stannite-type Cu2ZnSiTe4 (at 6 GPa) was studied in optB88-vdW, where its volume equals 25.5 Å³/atom.
When unstrained AlAs (F-43m) is measured, the volume is 22.67 Å³/atom (diffraction). Within GFN1-xTB (tight binding), zincblende aluminium arsenide [F-43m, No. 216] (+2% equibiaxial strain in (111)) is found to have a volume of 22.3 Å³/atom.
NbMoRuC [P-6m2] was studied in r2SCAN, where its volume equals 13.3 Å³/atom.
YTaN2 [P6_3/mmc, No. 194] was studied in r2SCAN, where its volume equals 12.1 Å³/atom.
Within r2SCAN, ZrRuNiAl [F-43m] is found to have a volume of 14.8 Å³/atom.
ZnCdHgAsI3 [Pm, No. 6] was studied in BEEF-vdW, where its volume equals 39.5 Å³/atom.
Within r2SCAN, Ga6N2P3As [P3m1] (+2% biaxial strain in the (0001) plane) is found to have a volume of 18.1 Å³/atom.
Cs2Hg3Sn2S8 [P-1, No. 2] was studied in PBEsol, where its volume equals 29.0 Å³/atom.
Within r2SCAN, CaMg2NSb [P4/mmm, No. 123] is found to have a volume of 18.6 Å³/atom.
Within PET-MAD-S 1.6 (machine-learned potential), AlInGaBSb4 [Pm, No. 6] is found to have a volume of 27.3 Å³/atom.
AuInTe2 [I-42d] was studied in r2SCANh, where its volume equals 33.1 Å³/atom.
NaGaGeO4 [I-4, No. 82] was studied in PBEsol, where its volume equals 14.3 Å³/atom.
CaP2 [P2_1/m, No. 11] was studied in LDA, where its volume equals 19.1 Å³/atom.
Within r2SCAN+rVV10, YCoNiB2 [I-4m2] is found to have a volume of 11.6 Å³/atom.
Within r2SCAN, TiWTaC3 [Imm2, No. 44] is found to have a volume of 10.5 Å³/atom.
Ti2AgAl3 [Cmmm, No. 65] was studied in r2SCAN, where its volume equals 16.0 Å³/atom.